First-principles data

hexagonal perovskite BaNiO3, Sb_Ni center, 1 in 12 by r²SCAN -> total magnetic moment per cell 1 μB, largest local magnetic moment (spin contribution) 0.480 μB
Cs$_{3}$H$_{2}$F (001) surface (space group Immm), 6.5 Å film by HSE06 -> calculated minimum direct energy gap 3.071 eV
ordered RbAuSe$_{0.5}$Te$_{0.5}$ (010) surface (space group Amm2), 3.5 Å film by r²SCAN (remark: doubtful: the cells may differ in a second way, such as a distortion that only some of them made, so their differences needn't come from the stated change) -> IP 4.21 eV
Pd$_{3}$Ni$_{2}$ (space group C2/c) by SevenNet-l3i5 (machine-learned potential) -> bulk modulus 181 GPa
Nb3S4 (space group P63/m), Fe substituting for Nb, 1 in 12 by HSE06 -> substitution energy E$_{sub}$ 1.71 eV
Ti$_{5}$Nb$_{5}$Mo$_{2}$ (space group C2/m), vanadium replacing niobium (next to 2 Mo, 4 Nb and 8 Ti), 6.67% V by r2SCAN+rVV10 -> DOS within ~0.4 eV of E$_{F}$ 1.343 states/eV per atom
ZrS$_{2}$ (100) surface (space group P2$_{1}$/m), 19.2 Å film by PBEsol -> IP 5.96 eV [experimental value: ZrS2 (P-3m1): ionisation energy 6.9 eV (single crystal, (001) face, photoemission threshold)]
HCrO$_{2}$ (space group Cc), neutral chromium vacancy (V$_\text{Cr}$), 32-atom cell, from the pure elements by r²SCAN (remark: doubtful) -> defect formation enthalpy ΔH$_{f}$ 6.39 eV
SrV$_{3}$O$_{7}$ (space group Pmmn) by TASK -> largest local magnetic moment (spin contribution) 1.146 μB
Ti$_{4}$Ru$_{2}$Ir (space group P$\bar{1}$) by LDA -> DOS within ~0.4 eV of E$_{F}$ 0.636 states/eV per atom
CdZn$_{6}$S$_{7}$ (space group C2), neutral zinc vacancy (V$_\text{Zn}$) (site 3 of 3), 28-atom cell by HSE06 (remark: doubtful: the moment doesn't fit the electron count, so bands are partly filled on this k-mesh) -> calculated largest gap near E$_{F}$ 2.729 eV, calculated occupied-unoccupied gap 0.000 eV, total magnetic moment per cell 0.750 μB, largest local magnetic moment (spin contribution) 0.320 μB
Na$_{3}$Ba$_{3}$As$_{2}$Bi (10$\bar{1}$0) surface (space group P$\bar{6}$2m), 21.2 Å film by HSE06 -> average nearest-neighbor distance ⟨d$_{NN}$⟩ 3.175 Å, slab thickness d between the centres of the outermost atoms 20.40 Å, shortest nearest-neighbor distance 2.930 Å
SrLaIr (space group P21/m), Au substituting for Ir, 1 in 8 by PBEsol -> substitution energy E$_{sub}$ -0.50 eV
CrAl (space group Fd$\bar{3}$m), neutral chromium vacancy (V$_\text{Cr}$), 32-atom cell by optB88-vdW (remark: doubtful: the moment doesn't fit the electron count, so bands are partly filled on this k-mesh) -> total magnetic moment per cell 4.272 μB, largest local magnetic moment (spin contribution) 2.275 μB
Ba2Pt6SnGe (space group C2/m), neutral H interstitial, 30-atom cell, from the pure elements by BLYP (remark: doubtful: it includes the strain energy of another functional's geometry) -> defect formation enthalpy ΔH$_{f}$ 0.22 eV
SrIr2In2 (space group I4/mmm), (100) surface, 6.7 Å film by HSE06 -> work function φ 4.08 eV
BaPt$_{2}$As (space group I$\bar{4}$2d) by r²SCAN -> cell volume per atom 27.6 A^3/atom
MgCu$_{2}$O$_{3}$ (space group Pmmn) by HSE12 -> DOS within ~0.4 eV of E$_{F}$ 0.169 states/eV per atom
Rh5Ni4 (space group I4/mmm), (001) surface, 7.3 Å film by PBEsol -> specific surface energy 2.65 J/m^2
AuBi, (110) film, about 10 Å thick, with Pd for the outermost Au by r²SCAN -> calculated band gap 0.00 eV
Zr$_{3}$Co$_{2}$In$_{3}$ (space group P31m), neutral indium vacancy (V$_\text{In}$), 24-atom cell, from the pure elements by MACE-MPA-0 (machine-learned potential) -> defect formation enthalpy ΔH$_{f}$ 1.95 eV
TlTe (space group C2/c) by PBEsol -> unit-cell edge length a 14.23 Å, unit-cell edge length b 12.86 Å, c lattice constant 6.074 Å
Al$_{4}$TiO$_{8}$ (space group C2/m), germanium replacing aluminum (Ge$_\text{Al}$) (4-fold site), 1 in 12 by r²SCAN -> unit-cell edge length a 11.79 Å, unit-cell edge length b 2.928 Å, c lattice constant 9.335 Å, mean dopant-site bond length (CN = 4) 1.759 Å, relative variation of the volume per atom 0.826 %
Fr$_{2}$NaFeCl$_{6}$ (space group Fm$\bar{3}$m), neutral interstitial iron (Fe$_\text{i}$), 30-atom cell, from the pure elements by r²SCAN (remark: doubtful) -> defect formation enthalpy ΔH$_{f}$ 0.88 eV